How well do first-principles methods describe C3HF6KO4S2 (C2/c)?

### Volume
| source | value | notes |
|---|---|---|
| r2SCAN+rVV10 | 13.02 Å³/atom | calculated |
| lab | 14.00 Å³/atom | 294 K, diffraction |